Computed values

Task: estimate the HSE12s result for a neutral vacant Zn site in monoclinic ordered Mg$_{2.5}$Zn$_{0.5}$In in C2/m, no. 12 (32-site supercell).
Answer: density of states within about 0.4 eV of the Fermi level 0.341 states/eV per atom

Task: estimate the optB88-vdW result for tetragonal Nb$_5$Ni$_2$V in P$\bar{4}$m2, no. 115.
Answer: density of states within about 0.4 eV of the Fermi level 1.220 states/eV per atom

Task: estimate the r²SCAN result for the (100) surface plane of tetragonal Al$_4$LaNb$_2$ in I4/mmm, no. 139 (7.0 Å thick layer).
Answer: density of states within about 0.2 eV of the Fermi level 0.694 states/eV per atom

Task: estimate the r2SCAN+SOC result for neutral antisite Au on the Zn sublattice in tetragonal AuRuZn$_2$ in P4/mmm, no. 123 (32 atoms per supercell, pure elements as reference) (remark: doubtful: it includes the strain energy of another functional's geometry).
Answer: formation energy 1.4 eV

In the lab, IrSbZr (F-43m) shows an optical gap of 1.9 eV (diffuse reflectance).
Q: What does HSE give for tetragonal IrSbZr in P$\bar{4}$2m, no. 111?
A: The computed band gap is 0.0 eV.

Q: What does AM05 give for hexagonal HfTiZr$_7$ in P$\bar{6}$m2, no. 187?
A: The formation energy is 0.0 eV/atom.

When CdS (P63mc) is measured, the band gap is 2.42 eV (bulk).
Q: What does HSEsol+SOC give for CdS in Pmmn?
A: The computed smallest direct gap is 2.042 eV.

Task: estimate the HISS result for the (100) surface plane of tetragonal CdCl$_2$F$_2$Rb$_2$ in I4/mmm, no. 139 (11.4 Å thick layer).
Answer: computed band gap 5.8 eV

Q: What does MS-PBEl give for monoclinic ordered In$_{0.4}$Ga$_{0.6}$As$_{0.6}$Sb$_{0.4}$ in Cm, no. 8?
A: The computed gap between filled and empty levels is 0.000 eV.

Task: estimate the BEEF-vdW result for monoclinic Al$_4$InNi$_8$SnY$_2$ in C2/m, no. 12.
Answer: volume 16 Å³/atom

Task: estimate the r2SCAN+rVV10 result for a 2D slab of monoclinic S$_4$ScTl$_5$ in C2/m, no. 12 (1 layer thick).
Answer: mean distance to the nearest neighbour 2.755 Å, height between the outermost atoms 6.368 Å, lattice constant a 3.877 Å and lattice constant b 8.293 Å

Q: What does WC give for cubic As$_4$Fe$_3$Mn$_8$Ni in P$\bar{4}$3m, no. 215 (remark: doubtful)?
A: The magnetic moment is 0.7 μB/atom.

Task: estimate the HSE result for Ag on the Nb site in cubic niobium-three-tin (sublattice concentration 1/24).
Answer: density of states within about 0.4 eV of the Fermi level 0.714 states/eV per atom

Task: estimate the PET-OMat-S+D3(BJ) (machine-learned potential) result for triclinic ordered ZrBr$_{1.5}$Cl$_{0.5}$I$_2$ in P1, no. 1.
Answer: volume 36 Å³/atom

Q: What does GGA-PBEsol give for the neutral C interstitial in rhombohedral Nb$_4$Rh in R$\bar{3}$m, no. 166 (35-atom supercell, Nb-rich conditions)?
A: The formation energy is 0.1 eV.

Q: What does HSE give for a (0001) film of Mg4PdAu2 (about 15 Å thick (on the ordered crystal's own axes), with Al for the outermost Mg)?
A: The work function is 4.4 eV.

Task: estimate the HSE result for the (100) surface plane of tetragonal ordered Hf$_{0.5}$Zr$_{0.5}$NbSn in I4mm, no. 107 (6.0 Å thick layer).
Answer: density of states within about 0.2 eV of the Fermi level 0.936 states/eV per atom

Q: What does MACE-MPA-0 (machine-learned potential) give for the (100) surface of Hf2Ga5 in P4/mbm (14.0 Å film)?
A: The surface energy is 1.3 J/m2.

Q: What does r²SCAN give for S on the P site in tetragonal AsGa$_4$NP$_2$ in P$\bar{4}$m2, no. 115 (sublattice concentration 1/8)?
A: The lattice constant a is 3.750 Å, the lattice constant c is 10.45 Å, the mean distance from the doped site to its 4 nearest neighbours is 2.413 Å and the change in volume per atom is 0.663 %.

Task: estimate the GGA-PBEsol result for tetragonal PtRh$_3$ in I4/mmm, no. 139 (remark: doubtful: it relaxed to a cell whose proportions differ from the given one's by over 8%).
Answer: bulk modulus 295 GPa

Q: What does GGA-PBEsol give for hexagonal InS$_2$Sc in P6$_3$/mmc, no. 194?
A: The formation energy is -1.4 eV/atom.

Task: estimate the r2SCAN+rVV10 result for the neutral B interstitial in hexagonal Co$_3$Ta$_4$ in P6/mmm, no. 191 (28-site supercell).
Answer: density of states within about 0.4 eV of the Fermi level 0.830 states/eV per atom

Q: What does r2SCAN+rVV10 give for cubic Fe$_4$OsRu$_3$Sn$_4$Zr$_4$ in P$\bar{4}$3m, no. 215?
A: The computed band gap is 0.1 eV.

Q: What does r²SCAN give for Sc on the Pt site (10-fold site) in orthorhombic Ge$_2$Pt$_3$ in Cmcm, no. 63 (sublattice concentration 1/18)?
A: The lattice constant a is 3.488 Å, the lattice constant b is 12.36 Å, the lattice constant c is 7.602 Å, the mean distance from the doped site to its 10 nearest neighbours is 2.812 Å and the change in volume per atom is 1.082 %.